DFT results

r2SCAN+rVV10 gives WSi2N4 (space group R3m) a shear modulus of 89 GPa and a Young's modulus of 219 GPa.
DFT-r2SCAN predicts that the (1 1 0) surface of Ir1 Li1 Pd3 Zn3 (space group Cmme) has a surface energy of 1.74 J/m².
DFT-PBEsol predicts that the (101̄0) surface of Cu1 O3 Ta1 (space group R3̄c) has an ionization potential of 5.06 eV.
DFT-HSE06 gives Ca2La2Mn2O9 (space group P321) a computed least direct gap of 4.19 eV and a density of 5.24 g/cm³.
DFT-r2SCAN predicts that the (101̄7) surface of N1 S1 Th2 (space group R3̄m) has a work function of 2.67 eV.
DFT-PBEsol predicts that Hf3 N4 Na2 (space group R3̄m) has a density of 8.38 g/cm³, an energy above competing phases of 39 meV/atom and a states at Fermi level of 0.19 per eV per atom.
DFT-r2SCAN gives Pr1 Pt2 (space group Fd3̄m) a volume of 19.7 Å³ per atom. Measurements on it find a volume of 19.09 Å³/atom (diffraction).
DFT-r2SCAN predicts that CuPt-ordered In2AsP (space group R3m) has a volume of 27.1 Å³ per atom.
HSE06+D3 gives InNHCl (space group Pm) a net magnetic moment of 0.00 μB per atom.
DFT-r2SCAN gives zircon-type AmSiO₄ a density of 7.40 g/cm³, an energy above competing phases of 90 meV/atom and a cohesive energy of 6.02 eV/atom.
r2SCAN+D4 gives Ga1 Se1 Si1 (space group P6₃mc) a formation energy of -0.45 eV per atom.
r2SCAN+rVV10 gives Rh1 Te2 (space group C2/m) a formation energy of -0.48 eV per atom.
DFT-HSE06 predicts that GaTiAsO6 (space group P321) has a formation energy of -2.06 eV per atom.
r2SCAN+rVV10 gives the (4 1 1) surface of As4 S6 (space group Fd3̄m) a surface energy of 0.09 J/m².
HSEsol predicts that Ga1 Mg8 Se12 Zn3 (space group P1) has a formation energy of -1.16 eV per atom.
r2SCAN+U+rVV10 predicts that Al16 Cu15 O40 Si4 (space group Cm) has a barrier to sliding of 1.38 meV/Å² and a barrier to sliding, at the harder gap if there are two of 1.38 meV/Å².
DFT-HSE06 gives Ca1 Ge1 O5 Sn1 (space group C2/c) a net magnetic moment of 0.00 μB per atom.
G0W0 from r2SCAN gives B4 N2 O3 (space group Cmcm) (start: r²SCAN) a least direct gap by G0W0 from r2SCAN of 7.86 eV and an excess of the least direct gap over the band gap by G0W0 from r2SCAN of 0.07 eV.
DFT-r2SCAN gives G-phase Sc₆Co₁₆Si₇ a net magnetic moment of 0.00 μB per atom.
DFT-r2SCAN predicts that Mo1 O3 (space group P6₃/m) has a volume of 15.4 Å³ per atom. As measured, Mo1 O3 (Pnma) has a volume of 12.69 Å³/atom (diffraction).
r2SCAN+rVV10 predicts that CuGaO2 (space group Pna21) has a bulk modulus of 111 GPa. Experiment gives CuGaO2 (delafossite, R-3m) a bulk modulus of 202 GPa (powder).
harmonic phonons (r2SCAN, with PBEsol+U's Born charges) predicts that Ba3 O9 Ru2 Sr1 (space group P6₃/mmc) has a lowest optical phonon at Γ (negative if imaginary) by r2SCAN of -55 cm⁻¹, a highest phonon at Γ without the LO shift by r2SCAN of 793 cm⁻¹, a lowest phonon among the waves that double the cell (negative if imaginary) by r2SCAN of -41 cm⁻¹, a most imaginary phonon (negative, or 0 if there is none) by r2SCAN of -55 cm⁻¹ and a top of the phonon spectrum by r2SCAN of 793 cm⁻¹.
r2SCAN+rVV10 predicts that Cl2 Mg1 O2 Sr2 (space group I4/mmm) has a shear modulus of 44 GPa and a Young's modulus of 109 GPa.
r2SCAN+rVV10 gives Zn3GaS4Cl (space group P-4) a bulk modulus of 39 GPa.
DFT-r2SCAN gives the (101̄0) surface of C2 Ge1 Nb3 (space group P6₃/mmc) (remark: on (10−10), O next to Nb, H to C and Nb) a barrier to splitting gaseous H2O in r2SCAN of 0.02 eV, a barrier to splitting adsorbed H2O in r2SCAN of 0.74 eV and a transition-state energy for splitting H2O in r2SCAN of 0.02 eV.
DD-RSH-CAM with spin-orbit coupling gives Ca1 H10 Rb2 Si2 Zn2 (space group P1̄) a computed band gap of 4.87 eV.
r2SCAN+rVV10 predicts that ScAlO3 perovskite (space group Pnma) has a bulk modulus of 233 GPa. In the lab, it shows a bulk modulus of 218 GPa (isothermal equation of state from diffraction to 5.2 GPa).
RPBE gives the (1 1 2) surface of Ga1 Mn2 Ni4 Sn1 (space group P4/mmm) an adsorption energy of C by RPBE of 2.02 eV, an adsorption energy of O by RPBE of -0.08 eV and an adsorption energy of C less that of O by RPBE of 2.10 eV.
r2SCAN+U predicts that the (021) surface of Al3VO6 (space group Pna21) (remark: may be polar) has a surface energy of 1.80 J/m².
DFT-r2SCAN predicts that Br12 Na1 Sc6 Si1 (space group R3̄) has a volume of 27.7 Å³ per atom.
DFT-r2SCAN predicts that Hf2 Si1 (space group I4/mcm) has a net magnetic moment of 0.00 μB per atom.
DFT-r2SCAN gives Y2W3O12 (space group R-3c) a computed band gap of 5.09 eV.